Computed values

formula  space group  functional  minimum direct band gap (evGW0) [eV]  experimental value
PbSb2O6-type CaSb2O6  P-31m  evGW0 from r2SCAN  6.43  -
half-Heusler MgLiSb  -  evGW0 from r2SCAN  2.98  -
Sn2TiO4  P42/mbc, #135  evGW0 from r2SCAN  2.72  band gap 1.5 eV (powder, surface photovoltage spectroscopy)
ZnLaCsTe3  Cmcm, #63  evGW0 from r2SCAN  2.93  band gap 2.12 eV (orthorhombic, approximate)
chalcopyrite ZnSiAs2  -  evGW0 from r2SCAN  1.96  smallest direct gap 2.13 eV (chalcopyrite, 298 K)
ordered In0.5Al0.5N  Pmc21, #26  evGW0 from r2SCAN  2.94  In0.5Al0.5N (alloy, wurtzite, P63mc): optical gap 2.56 eV (film, sputtered on sapphire, degenerate n-type 10^20-10^21 cm-3, Burstein-Moss shifted)
titanite-type AlCaSiO4F  -  evGW0 from r2SCAN  9.24  -
Al2CaP2  P63/mmc, #194  evGW0 from r2SCAN  2.85  -
CdHg2Te2S  Cmc21, #36  evGW0 from r2SCAN  0.74  -
B3 MgSe  -  evGW0 from r2SCAN  4.78  band gap 4.0 eV (zincblende)
CaAs2O6  P-31m, #162  evGW0 from r2SCAN  7.26  -
zinc blende GaP  -  evGW0 from r2SCAN  2.99  smallest direct gap 2.74 eV (approximate)
Cd5OS4  I-4m2  evGW0 from r2SCAN  2.07  -
zircon-type HfSiO4  -  evGW0 from r2SCAN  8.99  -
Sr2CaMoO6  I4/m  evGW0 from r2SCAN  4.53  Sr2CaMoO6 (P21/c): optical gap 2.7 eV (at room temperature, from the onset of optical absorption)
FeSi-type RuSi  P213  evGW0 from r2SCAN  0.60  band gap 0.26 eV (electrical transport)
SrZn2O3  Immm  evGW0 from r2SCAN  4.38  -
CdCN2  R-3m, #166  evGW0 from r2SCAN  4.36  -
ordered Mg0.75Zn0.25O  Pm-3m, #221  evGW0 from r2SCAN  6.71  -
ZnBa2S3  Pnma, #62  evGW0 from r2SCAN  3.68  band gap 3.18 eV (powder, optical absorption spectrum)
ordered Ga0.2Al0.8Sb  Imm2, #44  evGW0 from r2SCAN  2.00  Ga0.2Al0.8Sb (alloy, F-43m): band gap 1.49 eV (300 K, cast ingot, p-type 8.6e17 to 2.8e18 cm-3, optical)
AlZnSbTe  R3m, #160  evGW0 from r2SCAN  2.38  -